Calculated properties

According to optPBE-vdW, AlGaPbBr₆ [R3] has an E_form of -1.19 eV/atom.

According to HSE06 hybrid DFT, Ta₆FeRu [C2/m] has an E_form of -0.03 eV/atom.

At the SevenNet-l3i5 (machine-learned potential) level, FePt₄ [I4/m] shows an E_form of -0.10 eV/atom.

According to WC, Pb₂SeTe [Imma] (remark: doubtful: it includes the strain energy of another functional's geometry) has an E_form of -0.42 eV/atom.

At the PET-OMat-S (machine-learned potential) level, Cs₃Rb₂CuBiSb [R3m] shows an E_form of -0.32 eV/atom.

According to HSE06 hybrid DFT, Y₆MnAs₂ [P6̄2m] (remark: doubtful: it includes the strain energy of another functional's geometry) has an E_form of -0.76 eV/atom.

According to r2SCAN+D3(BJ)-ATM, ScNbO₄ (scandium niobate) [C2/c] has an E_form of -3.36 eV/atom.

According to DFT (PBEsol), Sc2Ga4AlInO12 [C2] has an E_form of -2.44 eV/atom.

At the AM05 level, SrTaNO₂ [Pmc2₁] shows an E_form of -2.56 eV/atom.

According to WC, Zr₂Al₃ [Fdd2] (remark: doubtful: it includes the strain energy of another functional's geometry) has an E_form of -0.53 eV/atom. Experimentally, it has a formation enthalpy of -298 kJ/mol (orthorhombic Al3Zr2 type (oF40), 298 K, solution calorimetry in liquid Al).

According to r2SCAN+D3(BJ)-ATM, Ag₅Cu₃ [C2/m] (remark: doubtful: it includes the strain energy of another functional's geometry) has an E_form of 0.09 eV/atom.

At the r2SCAN meta-GGA level, RuRhNi2 [I-4m2] shows an E_form of 0.07 eV/atom.

According to MS1, VPt₇ [I4/mmm] (remark: doubtful: it includes the strain energy of another functional's geometry) has an E_form of -0.32 eV/atom.

At the vdW-DF3-opt2 level, Mg3Zn3B2N6 [I4mm] (remark: doubtful: it includes the strain energy of another functional's geometry) shows an E_form of -0.55 eV/atom.

According to rVV10, ScTe3 [Cmcm] has an E_form of -0.64 eV/atom.

According to AM05, Nb5S4 [I4/m] (remark: doubtful: it includes the strain energy of another functional's geometry) has an E_form of -0.99 eV/atom.

At the BLYP level, Pt₇Ag₅ [P2/m] (remark: doubtful: it includes the strain energy of another functional's geometry) shows an E_form of 0.09 eV/atom.

According to rMS-RPBEl, Ag₃Hg₂In₃Te₆Se₂ [P1] (remark: doubtful: it includes the strain energy of another functional's geometry) has an E_form of -0.27 eV/atom.

At the r2SCAN+SOC level, Ga₂PAs [P2₁/m] (remark: doubtful: it includes the strain energy of another functional's geometry) shows an E_form of -0.32 eV/atom.

At the HSE06 hybrid DFT level, CsRb₂Au₃SbAs [R3m] shows an E_form of -0.54 eV/atom.

At the SevenNet-l3i5+D3(BJ) (machine-learned potential) level, Mo₂S₃Te [C2/m] shows an E_form of -0.79 eV/atom.

At the AM05 level, Cs₂CdPb [Cmcm] shows an E_form of -0.13 eV/atom.

At the BEEF-vdW level, Sc₂NiAg [P4/mmm] (remark: doubtful: it includes the strain energy of another functional's geometry) shows an E_form of -0.37 eV/atom.

At the r2SCAN+SOC level, BaCu₂In [R3̄m] shows an E_form of -0.21 eV/atom.

At the MS2 level, BaTaSbO₆ [P312] (remark: doubtful: it includes the strain energy of another functional's geometry) shows an E_form of -2.47 eV/atom.

At the MACE-MPA-0 (machine-learned potential) level, SrNiCu₂ [R3̄m] shows an E_form of -0.06 eV/atom.

At the r2SCAN meta-GGA level, K2IrBr6 [Fm-3m] shows an E_form of -1.21 eV/atom.

According to HSE06 hybrid DFT, BaTiBi₃ [P6₃/mmc] (remark: doubtful: it includes the strain energy of another functional's geometry) has an E_form of -0.51 eV/atom.

At the SevenNet-l3i5 (machine-learned potential) level, ZnCd5B2P2O14 [P1] shows an E_form of -1.80 eV/atom.

According to DFT (PBEsol), Y₆AlSb₂ [P6̄2m] has an E_form of -0.66 eV/atom.

At the r2SCAN meta-GGA level, Rh₄CuNi₃Al₄ [Amm2] shows an E_form of -0.28 eV/atom.

At the LAK level, TaV₂N₃ [R32] shows an E_form of -1.25 eV/atom.